Computed values

According to HSE06, ordered In$_{2}$Al$_{0.5}$Ga$_{1.5}$NAs$_{3}$ [Cm] (remark: doubtful: it includes the strain energy of another functional's geometry) has a heat of formation of -0.28 eV/atom.

According to rev-vdW-DF2, Co$_{5}$RuTa$_{2}$ [Cmmm] has a DOS within ~0.4 eV of E$_{F}$ of 1.110 states/eV per atom.

According to r2SCAN+rVV10, WV$_{2}$Si$_{6}$ [C222] has a DOS within ~0.2 eV of E$_{F}$ of 0.427 states/eV per atom.

At the PET-MAD-S 1.6 (machine-learned potential) level, ScAsTe [P4/nmm] shows a volume per atom of 22.1 Å^3/atom.

At the r2SCAN+rVV10 level, a neutral Sc vacancy (site 1 of 4) in Al$_{2}$GaSc$_{4}$N$_{7}$ [Cm] (supercell size: 28 atoms) (remark: doubtful: the moment doesn't fit the electron count, so bands are partly filled on this k-mesh) shows a cell spin magnetic moment of 2.38 Bohr magnetons and a largest atomic spin magnetic moment of 0.390 Bohr magnetons.

At the r2SCAN level, the (001) surface of ScGa2AlO6 [C2/c] (7.7 Å film) shows a surface formation energy of 1.56 J m-2.

According to SOGGA, a (110)-oriented In$_{5}$YCa$_{4}$ surface [P4/mmm] (10.7-Å-thick slab) (remark: doubtful: it includes the strain energy of another functional's geometry) has a surface formation energy of 0.83 J m-2.

According to HSE06, a substitutional Sn impurity at the S site (site 1 of 2) in 4H-zinc(II) sulfide (1 of 16 replaced) has a calculated electronic gap between occupied and empty levels of 0.000 eV.

At the PBEsol level, indium metal (In) [P4$_{1}$32] shows a volume per atom of 26.1 Å^3/atom. In experiments on In (I4/mmm), the volume is 26.02 Å³/atom (diffraction).

According to GW (G₀W₀@r2SCAN), elpasolite-type FeLiK$_{2}$F$_{6}$ has a calculated largest spacing between adjacent energy levels near the Fermi level of 7.366 eV and a calculated electronic gap between occupied and empty levels of 7.366 eV.

At the r2SCAN level, CuPd$_{4}$Sr$_{2}$Si$_{3}$ [P$\bar{4}$m2] shows a DOS within ~0.4 eV of E$_{F}$ of 0.484 states/eV per atom.

According to r2SCAN+SOC, AlGa$_{2}$InIrCa [Pmma] has a DOS within ~0.4 eV of E$_{F}$ of 0.258 states/eV per atom.

At the PBEsol level, a (110)-oriented AgPd$_{2}$Hf surface [P4/mmm] (7.2-Å-thick slab) shows a surface formation energy of 1.54 J m-2.

At the r2SCAN level, a neutral Hf-on-Rh antisite (site 1 of 2) in HfNbRh6 [P4/mmm] (32-atom cell, from the pure elements) shows an energy of formation of 0.38 eV.

At the r2SCAN+rVV10 level, a (001)-oriented Ir$_{2}$Cr surface [Cmcm] (10.6-Å-thick slab) shows a calculated E$_{gap}$ of 0.00 eV.

At the HSE06 level, Al$_{2}$ScSi [I$\bar{4}$m2] shows a calculated E$_{gap}$ of 0.00 eV.

At the LDA level, a (100)-oriented film of GaNi$_{4}$Pt$_{4}$ (thickness: approx. 8 Å, indexing: ordered cell, substitution: Au for outermost Ni) shows a calculated E$_{gap}$ of 0.00 eV.

According to r2SCAN, a (101)-oriented PtRu$_{4}$Sc$_{5}$ surface [P4/mmm] (6.2-Å-thick slab) has an electron work function of 3.35 eV.

According to PET-OMat-S (machine-learned potential), a neutral Au vacancy in CuAuPtTi [I$\bar{4}$m2] (pure-element reservoirs, 32-atom supercell) has an energy of formation of 1.34 eV.

According to WC, the (10$\bar{1}$0) surface plane of rubidium nickel tribromide (RbNiBr$_{3}$) [P6$_{3}$/mmc] (12.5-Å-thick slab) (remark: not the ground state; doubtful: it includes the strain energy of another functional's geometry) has a surface formation energy of 0.13 J m-2.

According to HSE06, Sc$_{10}$Ge$_{3}$Te$_{3}$ [P$\bar{6}$2m] has a DOS within ~0.4 eV of E$_{F}$ of 0.592 states/eV per atom.

At the SevenNet-0 (machine-learned potential) level, a (11$\bar{2}$0)-oriented Sc$_{2}$BaS$_{3}$ surface [P$\bar{3}$m1] (5.7-Å-thick slab) shows a surface formation energy of 0.55 J m-2.

According to r2SCAN+SOC, a neutral Zr vacancy (site 2 of 3) in TiZr$_{5}$N$_{6}$ [C2/m] (pure-element reservoirs, 36-atom supercell) (remark: doubtful: it includes the strain energy of another functional's geometry) has an energy of formation of 2.46 eV.

According to HSE06, a (110)-oriented film of Ni$_{2}$PtCo$_{2}$ (thickness: approx. 7 Å, indexing: ordered cell, substitution: Pd for outermost Pt) has a calculated E$_{gap}$ of 0.00 eV.